DFT results

At the r²SCAN level, LiLaS2 (P21/c, No. 14) shows a mean atomic volume of 22.0 Å3/atom.
According to r²SCAN, Sc4Ta2Al3C3 (C2/c, No. 15) has a mean atomic volume of 16.2 Å3/atom.
According to r²SCAN, La3Ga5 (Cmcm) has a mean atomic volume of 24.9 Å3/atom.
At the r²SCAN level, Y2Mn3RuGe4 (P-4m2, No. 115) shows a mean atomic volume of 17.7 Å3/atom.
According to r²SCAN, Ca4MgAg5 (P4/mmm, No. 123) has a mean atomic volume of 23.6 Å3/atom.
Experiment gives Na7Fe3O8 (P-1) a volume of 13.89 Å³/atom (diffraction). According to r²SCAN+U, Na7Fe3O8 (P-1, No. 2) has a mean atomic volume of 13.4 Å3/atom.
According to r²SCAN, K2HfOsO6 (Fm-3m, No. 225) has a mean atomic volume of 12.7 Å3/atom.
At the r²SCAN level, Li2GdHoF8 (I-4) shows a mean atomic volume of 12.0 Å3/atom.
Measurements on K2S2O5 (P21/m) find a volume of 17.50 Å³/atom (diffraction). According to r²SCAN, K2S2O5 (P21/m, No. 11) has a mean atomic volume of 17.6 Å3/atom.
At the r²SCAN level, ZrTi2Ni2Pd2As4 (Pm, No. 6) shows a mean atomic volume of 16.0 Å3/atom.
According to r²SCAN, Mg2Co2In (P4/mbm, No. 127) has a mean atomic volume of 16.9 Å3/atom.
According to r²SCAN, Ba2Ga2SiO7 (P21, No. 4) has a mean atomic volume of 15.5 Å3/atom.
At the r²SCAN+rVV10 level, BiSb3 (Pmm2) shows a mean atomic volume of 31.9 Å3/atom.
At the r²SCAN level, Au6AlBi (P4/mmm, No. 123) shows a mean atomic volume of 20.1 Å3/atom.
At the r²SCAN+rVV10 level, Rb2BaPbBr6 (P21/c, No. 14) shows a mean atomic volume of 38.9 Å3/atom.
At the r²SCAN level, La3PdAg2 (Cmmm, No. 65) shows a mean atomic volume of 26.6 Å3/atom.